Compound  Space group  System  Functional  Computed band gap [eV]  observed
NbMn2B4  Immm  -  DFT-r2SCAN  0.00  -
Lu₅BCF  P-3m1, trigonal  -  DFT-r2SCAN  0.00  -
Sr₃SnI₈  R-3m, rhombohedral  -  DFT-HSE06  2.45  -
NaLaO₂  I4₁/amd, tetragonal  -  r2SCAN+rVV10  3.77  -
TlNbV₂O₈  Pc, monoclinic  -  DFT-HSE06  3.49  -
RhSeCl  P6₃mc, hexagonal  start: r²SCAN  GW (G0W0@r2SCAN)  2.08  band gap = 1.4 eV (powder, 295 K, transmission EELS onset)
LaAu₂Al₂  I4/mmm, tetragonal  -  DFT-PBEsol  0.00  -
Ra3Mg2Hg  P4/mmm  -  DFT-PBEsol  0.00  -